formula; space group; method; bulk modulus [GPa]; measured
Nd2CoSb4; P-4m2; r2SCAN+rVV10; 70; -
rock-salt NiO; -; r2SCAN+rVV10; 224; bulk modulus = 185 GPa (from the lattice parameter under pressure)
CoGaSn; F-43m; DFT (r2SCAN); 121; -
double perovskite Sr2LaBiO6; -; r2SCAN+rVV10; 121; -